Simulation summary

[hybrid DFT (HSE06)] TaHf₂YO₈ (I-4m2), on the lattice of YGe2TaO8: calculated direct band gap = 5.069 eV
[DD-r²SCANH] ZnBe₃Se₄ (P-43m), at 12 GPa: calculated direct band gap = 3.727 eV
[hybrid DFT (HSE06)] K₂SF₄Cl₂ (I4/m): calculated direct band gap = 3.007 eV, mh* (harmonic average over directions) = 1.454 m_e
[DD-r²SCANH] Bi₄Te₃S₃ (Pmn2₁), +0.75% shear strain between [010] and [100]: calculated direct band gap = 1.264 eV; vs expt.: unstrained Bi2Te1.5S1.5 (alloy, R-3m): band gap 0.2 eV (ARPES at 10-80 K)